{"formula": "LaMgAl11O19", "sg": "P63mc, no. 186", "xc": "r2SCAN", "mean Bader effective charge QB of La [e]": 2.20, "mean Bader effective charge QB of Mg [e]": 1.74, "mean Bader effective charge QB of Al [e]": 2.58, "mean Bader effective charge QB of O [e]": -1.70}
{"formula": "Zr2NiPd3Al2", "sg": "P3m1", "xc": "r2SCAN", "remark": "metallic, and in good metals electrons carry most of the heat", "Pugh ratio (K/G)": 3.01, "P-wave velocity VP [km/s]": 5.43, "speed of sound (transverse waves) [km/s]": 2.60, "vm [km/s]": 2.93, "ΘD [K]": 343, "minimal lattice thermal conductivity (k_min) [W m⁻¹ K⁻¹]": 0.91}
{"formula": "MnFe15", "sg": "Pm-3m, no. 221", "xc": "r2SCAN", "mean Bader atomic volume of manganese [Å3]": 11.7, "mean Bader atomic volume of iron [Å3]": 11.8}
{"formula": "NaTl2ScI6", "sg": "R3", "xc": "r2SCAN+rVV10", "enthalpy of formation [eV per atom]": -1.12}
{"formula": "Ta2Se3", "sg": "C2/m", "xc": "r2SCAN+rVV10", "N_5d(EF) of Ta in states/(eV·Ta atom)": 0.27, "N_4p(EF) of Se in states/(eV·Se atom)": 0.069}
{"formula": "Sb2Te2Se", "sg": "Pnma, no. 62", "xc": "r2SCAN+rVV10", "theoretical band gap Eg [eV]": 0.34, "lab value": "Sb2Te2Se (alloy, R-3m): band gap = 0.38 eV (4.2 K, infrared transmission)"}
{"formula": "Ti2CuAu", "sg": "P4mm, no. 99", "xc": "r2SCAN", "remark": "metallic, and in good metals electrons carry most of the heat", "Pugh ratio (K/G)": 2.18, "P-wave velocity VP [km/s]": 5.07, "speed of sound (transverse waves) [km/s]": 2.70, "vm [km/s]": 3.02, "ΘD [K]": 361, "minimal lattice thermal conductivity (k_min) [W m⁻¹ K⁻¹]": 0.94}
{"formula": "La2PoO2", "sg": "I4/mmm, no. 139", "xc": "r2SCAN", "energy separation between the two highest valence bands [eV]": 0.31}
{"formula": "CaNi", "sg": "Cmcm, no. 63", "xc": "r2SCAN", "average volume per atom [Å^3/atom]": 21.8}
{"formula": "Sr4Pt2Zn3", "sg": "C2/m, no. 12", "xc": "r2SCAN", "enthalpy of formation [eV per atom]": -0.54}
{"formula": "Fe2Ni3Pt3", "sg": "Pmmm, no. 47", "xc": "r2SCAN", "local magnetic moment on Fe [μ_B]": 3.41}
{"formula": "Y3ZnGa3", "sg": "C2/m", "xc": "r2SCAN", "mean Bader atomic volume of yttrium [Å3]": 17.6, "mean Bader atomic volume of zinc [Å3]": 20.0, "mean Bader atomic volume of gallium [Å3]": 27.2}